DFT results

Task: estimate the PBEsol result for the MoFe3(0001) surface (P63/mmc) (film thickness 4.0 Å).
Answer: total magnetic moment per atom 0.19 μ_B/atom

Q: What does PET-OMat-S (machine-learned potential) give for YSc3Al2N6 (C2)?
A: The formation energy per atom is -1.55 eV per atom.

Experiment gives NiAl (Pm-3m) a volume of 11.96 Å³/atom (diffraction).
Q: What does LDA give for NiAl (P6/mmm)?
A: The cell volume per atom is 13.3 Å3/atom.

Task: estimate the r²SCAN result for a neutral missing Si atom (site 2 of 2) in ordered Sr0.75Ca0.25Si2 (R32) (24-atom cell, μi = μi(pure element)).
Answer: ΔEf 1.06 eV

Task: estimate the PBEsol result for the B1 YS(001) surface (film thickness 10.9 Å).
Answer: surface formation energy 0.75 J/m2

Measurements on Fe3Ge (P63/mmc) find a = 5.169, c = 4.222 Å (diffraction).
Q: What does LDA give for Fe3Ge (P63/mmc)?
A: The cell parameter a is 4.955 Å, the unit cell dimension c is 4.037 Å, the density ρ is 9.292 g/cc, the nearest-neighbor distance averaged over all atoms is 2.453 Å and the minimum nearest-neighbour distance is 2.445 Å.

Task: estimate the SevenNet-l3i5 (machine-learned potential) result for Sb substituting for Te in a sheet of MoSTe (1 in 12).
Answer: ΔE_sub 0.25 eV

Q: What does MACE-MPA-0 (machine-learned potential) give for the ZrWC2(11-20) surface (P-6m2) (film thickness 7.6 Å)?
A: The surface formation energy is 2.53 J/m2.

Task: estimate the MACE-MPA-0+D3(BJ) (machine-learned potential) result for a neutral missing Al atom in ordered In0.5Al0.5P0.5Sb0.5 (R3m) (28-atom cell, μi = μi(pure element)).
Answer: ΔEf 1.71 eV

Q: What does HSE06 give for the (11-20) surface of InBNP (R3m) (8.5 Å film)?
A: The electron affinity is 4.32 eV.

Task: estimate the SevenNet-0 (machine-learned potential) result for I substituting for S (site 2 of 3) in Zn5S3Se2 (Cm) (1 in 9).
Answer: ΔE_sub 0.84 eV

Task: estimate the PBE result for LaBiScAlO6 (I-4).
Answer: calculated bandgap 2.24 eV

In experiments on the (111) surface of Nb (Im-3m), the work function is 4.36 eV (bcc, single crystal, (111) face).
Task: estimate the PBEsol result for the bcc Nb(111) surface (film thickness 7.6 Å).
Answer: E_vac − EF 3.80 eV

Q: What does RPBE give for the Ca2NI(11-20) surface (R-3m) (film thickness 3.8 Å) (remark: doubtful: it includes the strain energy of another functional's geometry)?
A: The surface formation energy is 0.21 J/m2.

Q: What does HSE06 give for the CdH2(111) surface (Fm-3m) (film thickness 14.6 Å) (remark: doubtful: the cells may differ in a second way, such as a distortion that only some of them made, so their differences needn't come from the stated change)?
A: The E_vac − EF is 4.02 eV.

Q: What does MACE-MPA-0 (machine-learned potential) give for ZrMoIr2Si2 (Pmc21)?
A: The bulk modulus B0 is 238 GPa.

Task: estimate the PBE result for substitutional S on the Cl site (next to 1 Mg and 2 Zn) in a sheet of Mg2ZnCl6 (site fraction 1/18) (remark: doubtful).
Answer: electron affinity 6.79 eV

Task: estimate the PBEsol result for the rock-salt AgCl(001) surface (film thickness 22.2 Å) (remark: doubtful: it includes the strain energy of another functional's geometry).
Answer: surface formation energy 0.23 J/m2

As measured, TaGa3 (I4/mmm) has a volume of 16.05 Å³/atom (diffraction).
Q: What does PBEsol give for TaGa3 (I4/mmm)?
A: The cell volume per atom is 15.6 Å3/atom.

Task: estimate the rSCAN result for Hf2CrN3 (P-3m1) (remark: doubtful: it includes the strain energy of another functional's geometry).
Answer: formation energy per atom -1.58 eV per atom

Q: What does LDA give for the (11-20) surface of HfTaN2 (P-6m2) (7.5 Å film)?
A: The E_vac − EF is 4.36 eV.

Task: estimate the WC result for the neutral H interstitial in fcc Cu (27-site supercell).
Answer: density of states within about 0.4 eV of the Fermi energy 0.285 states/eV per atom

Task: estimate the LDA result for substitutional Se on the P site in AlB3P2Sb2 (Cmm2) (site fraction 1/8).
Answer: density of states within about 0.4 eV of the Fermi energy 0.124 states/eV per atom

Experiment gives TiPt (Pm-3m) a volume of 16.26 Å³/atom (diffraction).
Q: What does PBEsol give for B19 TiPt?
A: The cell volume per atom is 15.1 Å3/atom.

Q: What does PBE+D3(BJ) give for ordered Mg0.5Hg0.5S0.75Se0.25 (R3m)?
A: The calculated bandgap is 0.62 eV.

Q: What does HSEsol give for ordered PbS0.5Te0.5 (R-3m)?
A: The calculated bandgap is 0.93 eV.

Task: estimate the PBEsol result for the neutral Li interstitial in Ga6N5P (P3m1) (36-site supercell).
Answer: density of states within about 0.4 eV of the Fermi energy 0.106 states/eV per atom

Q: What does PBE give for a sheet of Sb4Se3Te3 (remark: doubtful: it includes the strain energy of another functional's geometry)?
A: The formation energy per atom is -0.11 eV per atom.

Q: What does PBE give for substitutional Ta on the Ti site (next to 4 Ge, 2 Si and 6 Ti) in TiVSiGe (Pmm2) (site fraction 1/8)?
A: The density of states within about 0.4 eV of the Fermi energy is 0.683 states/eV per atom.

Task: estimate the PBE+D3 result for BiSbSe3 (R3m) (remark: doubtful: it includes the strain energy of another functional's geometry).
Answer: formation energy per atom -0.32 eV per atom

Q: What does PBEsol give for TiWCN (P3m1)?
A: The density of states within about 0.2 eV of the Fermi energy is 0.547 states/eV per atom and the mean Fermi speed is 2.387 10⁵ m/s.

Q: What does PBE give for the Nb2CN(110) surface (P4/mmm) (film thickness 4.4 Å)?
A: The E_vac − EF is 3.31 eV.